Computed values

Within DFT-r2SCAN, Lu4S4TeSe in C2/m is found to have a volume of 26.9 Å³/atom.
SiGe2P3 in P-1 was studied in r²SCAN+D3(BJ), where its density equals 3.471 g/cm³, its mean distance to the nearest neighbour equals 2.282 Å, its lattice constant a equals 6.209 Å, its lattice constant b equals 6.209 Å, its lattice constant c equals 7.906 Å and its mean distance from Si to its 4 nearest neighbours equals 2.288 Å.
NbTa3 in Immm (at 8 GPa) was studied in PBEsol+DMFT, where its largest lasting moment of a d shell in the paramagnet equals 0.148 μB, its largest instantaneous moment of a d shell equals 1.721 μB and its mass enhancement of the quasiparticles equals 1.027.
Within PET-OMat-S (machine-learned potential), TiNbFe in Imma is found to have an energy of formation of -0.06 eV/atom.
CdBiSbTe in R3m was studied in PET-OMat-S (machine-learned potential), where its volume equals 40.5 Å³/atom.
FeOsRhGe in F-43m was studied in DFT-PBEsol, where its lowest optical phonon at the zone centre (negative if imaginary) equals 164.7 cm⁻¹.
Within SOGGA, MgHg3SeTe3 in R3m (+1.6% biaxial strain in the (0001) plane, other dimensions held) (remark: without LO-TO splitting) is found to have a top optical phonon of 248 cm-1.
Rh3Pd3Zn3In2Ga in Cmm2 was studied in DFT (LDA), where its density of states within about 0.4 eV of the Fermi level equals 0.366 states/eV per atom.
Rh6ZnGaSn4 in P6/mmm was studied in DFT-PBEsol (remark: without LO-TO splitting), where its top optical phonon equals 301 cm-1.
RbCdTlCl6 in P312 was studied in rev-vdW-DF2, where its theoretical smallest direct gap equals 2.235 eV.
MnP-type PdSi in Pnma (-1.2% uniaxial strain along [001]) was studied in MS0, where its volume equals 14.5 Å³/atom. In experiments on unstrained PdSi (Pnma), the volume is 14.51 Å³/atom (diffraction).
SrMgGa2Al in I-4m2 was studied in PET-OMAD-S (machine-learned potential), where its shear modulus (Hill average) equals 34.93 GPa, its Young's modulus (Hill average) equals 84.42 GPa, its elastic constant C11 equals 84.37 GPa, its elastic constant C12 equals 28.64 GPa, its elastic constant C13 equals 27.80 GPa and its elastic constant C33 equals 98.00 GPa.
BaPbNb2N2O4 in I4mm was studied in LAK (remark: doubtful), where its mean electron mass equals 0.64 m_e.
Within SevenNet-l3i5 (machine-learned potential), AgBiOTe in P4/nmm (+2.25% shear strain between [001] and [110]) (remark: doubtful: the differences between the cells may be largely numerical noise or rounding; without LO-TO splitting) is found to have a top optical phonon of 355 cm-1.
Within PBEsol+D3(BJ), RbNa2BN2 in I4/mmm is found to have an elastic constant C13 of 38.68 GPa, an elastic constant C33 of 79.07 GPa, an elastic constant C44 of 9.87 GPa, a Poisson's ratio (Hill average) of 0.337, a longitudinal speed of sound in a polycrystal of 5.010 km/s and a transverse speed of sound in a polycrystal of 2.486 km/s.
Within r²SCAN+D3(BJ)-ATM, K3ScNb2O8 in P-3m1 (on the lattice of K3LuNb2O8) is found to have a lowest optical phonon at the zone centre (negative if imaginary) of 18.48 cm⁻¹, a mean electronic relative permittivity of 3.189, a long-wavelength refractive index (mean over directions) of 1.786 and a birefringence (extraordinary less ordinary index) of 0.009.
Within DFT-HSE06, Na2Ga2OSe3 in C2 (-0.5% uniaxial strain along [010]) is found to have a theoretical band gap of 2.75 eV.
Al2GaP3Ge3S3 in P31m was studied in PET-OMat-S+D3(BJ) (machine-learned potential), where its shear modulus (Hill average) equals 28.26 GPa, its Young's modulus (Hill average) equals 67.61 GPa, its highest zone-centre vibration of the computed cell equals 435.3 cm⁻¹, its energy of mixing from AlPGeS and GaPGeS in the P3m1 structure equals -2.588 meV/atom and its Poisson's ratio (Hill average) equals 0.196.
Within LAK, YLuCo4Ge4 in Cmmm (remark: doubtful: it includes the strain energy of another functional's geometry) is found to have an energy of mixing from YCo2Ge2 and LuCo2Ge2 in the I4/mmm structure of 1.599 meV/atom.
Within DFT (LDA), Au3Si in Cmmm is found to have a volume of 16.4 Å³/atom.
Within DFT-r2SCAN, LaPbS2Cl in P21/m (remark: doubtful) is found to have a hole mass (harmonic mean over directions) of 1.874 m_e.
Within DFT-HSE06, SnPS3 in R-3 (-3% uniaxial strain along [11-20], other dimensions held) is found to have a theoretical smallest direct gap of 2.364 eV.
Within PBE0, GaAl2As3 in I-4m2 (+1% uniaxial strain along [001]) is found to have a theoretical smallest direct gap of 2.753 eV.
KLi3O2 in Pn-3m was studied in GW (G0W0 from r²SCAN), where its theoretical band gap equals 4.27 eV.